CHGNet 0.3.0 (machine-learned potential) run on SnO₂ in #137 (remark: without LO-TO splitting) finished: ω_max(Γ) = 595 cm-1 [experiment: SnO2 (rutile, P42/mnm): highest zone-centre phonon 779.5 cm⁻¹ (powder, 80 K, Raman spectroscopy)]
PBEsol run on InGaO₃ in #140 finished: calculated band gap E_g = 0.50 eV [experiment: InGaO3 (β-Ga2O3 type, C2/m): band gap 3.3 eV (approximate)]
r2SCAN run on SrPbTi₂O₆ in #25, +3% [001]/[100] shear strain finished: softest optical mode frequency at q = 0 (negative if unstable) = 67.96 cm-1, mean clamped-ion dielectric constant = 5.774, directionally averaged long-wavelength refractive index = 2.403 [experiment: Pb0.5Sr0.5TiO3 (alloy): refractive index 2.27 (film, at 532 nm)]
WC run on TiNiSi2 in P4/mmm, +1% uniaxial strain along [001] finished: calculated band gap E_g = 0.00 eV
r2SCAN run on B20 CoGe in P213 finished: lattice parameter along the a axis = 4.579 Å, volumetric mass density = 9.104 g/cm^3, mean NN distance = 2.356 Å, distance from cobalt to the closest atom in its first coordination shell = 2.356 Å, first-shell Co bond distance (max.) = 2.808 Å [experiment: a = 4.631 Å (cubic B20 (FeSi type), powder, earlier published value); CoGe (Ni3Sn4 type, C2/m): density 8.24 g/cm³ (pycnometric)]
PBE run on TiHfCN in P4/mmm, +2.25% biaxial strain in the (001) plane finished: softest optical mode frequency at q = 0 (negative if unstable) = 208.6 cm-1
MACE-MPA-0 (machine-learned potential) run on BiAl3O6 in R3 finished: modulus of rigidity (Hill average) = 83.53 GPa, aggregate Young's modulus Y (VRH) = 215.5 GPa, C11 = 320.0 GPa, C12 = 132.9 GPa, C13 = 84.98 GPa, C33 = 298.9 GPa
r2SCAN run on HfTaTiO6 in Imm2 (remark: doubtful: the run may have ended in a false, metastable or unconverged electronic or spin state) finished: average DOS within approximately ±0.2 eV of the Fermi level = 0.507 states/eV per atom
WC run on cubic SrZrO₃ in #221 finished: calculated band gap E_g = 3.21 eV
MACE-MPA-0+D3(BJ) (machine-learned potential) run on HfZrGe₂O₈ in #82, biaxial ε_∥ = +0.8%, (001) plane finished: E_strain = 1.777 meV atom⁻¹, mean biaxial stress (tension positive) = 3.338 GPa
PW91 run on FeRu in #221 finished: average DOS within approximately ±0.2 eV of the Fermi level = 1.393 states/eV per atom, mean carrier speed at the Fermi energy = 3.781 10⁵ m/s, spin polarization ratio near the Fermi energy = -19.44 %, modulus of rigidity (Hill average) = 92.11 GPa, aggregate Young's modulus Y (VRH) = 243.0 GPa, C11 = 282.7 GPa
PBE run on Ge₂PBr, two-dimensional (2D) nanosheet, uniaxial strain ε_xx = -1.2%, x ∥ shortest lattice vector finished: lattice parameter along the a axis = 3.735 Å, cell parameter along the b axis = 4.628 Å, mean NN distance = 2.504 Å, thickness between the outermost atoms = 8.681 Å, distance from phosphorus to the closest atom in its first coordination shell = 2.423 Å, first-shell P bond distance (max.) = 2.493 Å
HSE06 run on Li₂TaNbO₆ in #146 finished: calculated lowest direct bandgap = 5.101 eV
SCAN run on CsFe₂SiAs in #107, ↑↓↑↓ spin stacking of (001) planes finished: magnetic moment = 0.00 Bohr magnetons per atom
r2SCAN run on hcp Li in P63/mmc, +3.6% biaxial strain in the (11-20) plane finished: average DOS within approximately ±0.2 eV of the Fermi level = 0.456 states/eV per atom, mean carrier speed at the Fermi energy = 8.800 10⁵ m/s, E_strain = 4.116 meV atom⁻¹, mean biaxial stress (tension positive) = 0.837 GPa
PBEsol run on Al8P3As5 in Amm2 finished: calculated lowest direct bandgap = 1.296 eV